Computed values

According to GFN1-xTB (tight binding), 2H-WSe2 [P6_3/mmc] (under biaxial strain of +3% in the (0001) plane) (remark: without LO-TO splitting) has a top zone-centre optical mode of 298 cm-1. In experiments on unstrained WSe2 (P63/mmc), the highest zone-centre phonon is 310 cm⁻¹ (resonant Raman scattering).
According to DFT-LDA, Ni3Ga2Sn2 [Cm] has a volume per atom of 15 Å³ per atom.
At the GGA-PBEsol level, Pb2HfTiO6 [P4/mmm] (at p = 5 GPa) shows a ΔV/V0 of -2.542 %.
According to SevenNet-l3i5 (machine-learned potential), Ru2CoNiSi8 [R3m] has a single-crystal elastic constant C44 of 50.58 GPa, a Poisson's ratio νH in the Hill approximation of 0.428, a longitudinal sound velocity vl (polycrystalline) of 5.977 km/s, a polycrystalline transverse sound velocity of 2.118 km/s and a Debye characteristic temperature from elastic data of 297.8 K.
According to DFT-LDA, SnPb4STe4 [R3m] has an enthalpy of formation of -0.4 eV/atom.
At the SevenNet-0 (machine-learned potential) level, Nb7Pt6 [R-3m] shows a bulk modulus B of 206 GPa.
At the GGA-PBE level, NaLuVO4 [I4mm] shows a unit-cell edge length a of 3.729 Å, a unit-cell edge length c of 11.56 Å, a ρ_calc of 6.468 g cm⁻³ and an average nearest-neighbor distance of 1.974 Å.
According to DFT-LDA, Ru2CO [P-6m2] (remark: doubtful: it includes the strain energy of another functional's geometry) has an enthalpy of formation of 0.1 eV/atom.
According to GGA-PBE, PtPdGe2 [Pmn2_1] (at p = 2.5 GPa) has a DOS within ~0.2 eV of EF of 0.266 states/eV per atom.
At the GGA-PBEsol level, ordered MgS0.5Se0.5 [R-3m] (under biaxial strain of +1.2% in the (11-20) plane) shows a hole eff. mass (directional harmonic avg.) of 0.391 m₀, an energy relative to the unstrained structure of 2.506 meV atom⁻¹ and a mean biaxial stress (tension positive) of 1.752 GPa.
According to PBE+D3(BJ), CdBr2 [P-3m1] has a volume per atom of 29 Å³ per atom.
At the mBJ level, Ga2Cd3SnO8 [Cm] shows a theoretical Eg (direct) of 1.735 eV.
At the r2SCAN+rVV10 level, InGaNSb [Cm] shows a unit-cell edge length a of 17.75 Å, a b lattice parameter of 3.242 Å, a unit-cell edge length c of 5.824 Å, a ρ_calc of 6.465 g cm⁻³, an average nearest-neighbor distance of 2.187 Å and an angle β between the conventional lattice vectors a and c of 101.0 °.
At the HSE06@PBE level, ZrGe3Si2N8 [C2] shows a theoretical Eg (direct) of 3.121 eV.
According to GGA-PBE, ordered Sc0.6In0.4N [R-3m] (under biaxial strain of +0.75% in the (0001) plane) has an out-of-plane strain ε⊥ for the (0001) orientation of -0.373 %.
According to vdW-DF-cx, Y3TaO7 [Cmmm] (remark: doubtful) has a CBM effective mass of 0.86 m₀.
At the PBE0 level, rutile (TiO2) shows a theoretical band-gap energy of 4.1 eV. Experimentally, it has a band gap of 3.0 eV (rutile, direct).
According to DFT-LDA, Ag2LiScCl6 [Fm-3m] has a CBM effective mass of 0.30 m₀.
At the GGA-PBE level, V11MnB6C2 [P2/m] shows an enthalpy of formation of -0.6 eV/atom.
At the GGA-PBE level, Sr2TiSnO6 [P4/mmm] shows a min. optical phonon freq. at Γ (imag. as negative) of -229.7 cm-1 and an average high-frequency dielectric constant of 5.006.
At the r²SCAN level, AlB3P4 [Amm2] shows a theoretical band-gap energy of 0.6 eV.
At the GGA-PBE level, vacancy-ordered double perovskite Rb2SnBr6 (under biaxial strain of +0.5% in the (110) plane) shows a CBM effective mass of 0.39 m₀.
According to MACE-MPA-0 (machine-learned potential), Na9Ga4 [Cmcm] (at 1 GPa) has a volume per atom of 25 Å³ per atom.
According to GGA-PBEsol, CoPt3Sn4 [R3m] has a theoretical band-gap energy of 0.0 eV.
At the GGA-PBEsol level, GaAl2As3 [I-4m2] (under uniaxial strain of +2% in the [001] direction, other dimensions fixed) (remark: without LO-TO splitting) shows a top zone-centre optical mode of 378 cm-1.
At the GGA-PBE level, Co2AgCu [P-6m2] shows a DOS within ~0.2 eV of EF of 1.030 states/eV per atom, a mean Fermi velocity ⟨vF⟩ of 3.196 10⁵ m/s, a spin polarization near EF of -70.55 % and a maximum site-projected spin moment of 1.825 μ_B.
At the GGA-PBE level, YSc2In2N5 [R3m] (under uniaxial strain of +1.5% in the [1-100] direction, other dimensions fixed) shows an average nearest-neighbor distance of 2.326 Å, a minimum distance from Y to its nearest neighbors of 2.380 Å and a longest Y–neighbour distance in the first coordination sphere of 2.405 Å.
According to r²SCAN, a sheet of Hf3S4Se2 (-0.75% biaxial strain in its plane) has an average nearest-neighbor distance of 2.559 Å, a thickness between the outermost atoms of 3.049 Å, a minimum distance from S to its nearest neighbors of 2.528 Å and a longest S–neighbour distance in the first coordination sphere of 2.546 Å.
At the GGA-PBE level, a sheet of NbSe2 (on the lattice of MoSe2) (remark: without LO-TO splitting) shows a top zone-centre optical mode of 313 cm-1.
According to r²SCAN, VFe2Co [P4/mmm] (+1.5% [100] uniaxial strain) (remark: doubtful) has a magnetic moment of 1.3 μB/atom.
According to GLLB-SC, ScGa2BN4 [Pm] has a hole eff. mass (directional harmonic avg.) of 0.507 m₀.
According to PBE+D3(BJ), AlCl3 [C2/m] (+1.5% biaxial strain in the (001) plane, other dimensions held) has an energy relative to the unstrained structure of 2.891 meV atom⁻¹ and a mean biaxial stress (tension positive) of 1.343 GPa.